Simulation summary

We ran G0W0@r2SCAN on SrCaGe (Pnma) (start: r²SCAN) and found that its smallest vertical quasi-particle gap at the G₀W₀ level with an r²SCAN reference is 1.04 eV and its difference between the direct and fundamental band gaps (G0W0 from r2SCAN) is 0.02 eV.

We ran G0W0@r2SCAN on LiYSe2 (R-3m) (start: r²SCAN) and found that its smallest vertical quasi-particle gap at the G₀W₀ level with an r²SCAN reference is 4.23 eV and its difference between the direct and fundamental band gaps (G0W0 from r2SCAN) is 1.25 eV.

We ran G0W0@r2SCAN on Rb2AlTi2BO8 (#143) (start: r²SCAN) and found that its smallest vertical quasi-particle gap at the G₀W₀ level with an r²SCAN reference is 6.78 eV and its difference between the direct and fundamental band gaps (G0W0 from r2SCAN) is 0.00 eV.

When Na2CdS2 (#72) is calculated with G0W0@r2SCAN, the smallest vertical quasi-particle gap at the G₀W₀ level with an r²SCAN reference is 3.41 eV and the difference between the direct and fundamental band gaps (G0W0 from r2SCAN) is 0.00 eV.

As measured, LiMgN (alloy, Fm-3m) has a band gap of 3.2 eV (photoacoustic spectroscopy). When LiMgN (#131) (start: r²SCAN) is calculated with G0W0@r2SCAN, the smallest vertical quasi-particle gap at the G₀W₀ level with an r²SCAN reference is 4.19 eV and the difference between the direct and fundamental band gaps (G0W0 from r2SCAN) is 0.02 eV.

When Rb2AgVSe4 (#70) (start: r²SCAN) is calculated with G0W0@r2SCAN, the smallest vertical quasi-particle gap at the G₀W₀ level with an r²SCAN reference is 1.90 eV and the difference between the direct and fundamental band gaps (G0W0 from r2SCAN) is 0.15 eV.

When Ca2GeO4 (#62) (start: r²SCAN) is calculated with G0W0@r2SCAN, the smallest vertical quasi-particle gap at the G₀W₀ level with an r²SCAN reference is 6.61 eV and the difference between the direct and fundamental band gaps (G0W0 from r2SCAN) is 0.14 eV.

When CdS2O7 (#14) (start: r²SCAN) is calculated with G0W0@r2SCAN, the smallest vertical quasi-particle gap at the G₀W₀ level with an r²SCAN reference is 8.04 eV and the difference between the direct and fundamental band gaps (G0W0 from r2SCAN) is 0.00 eV.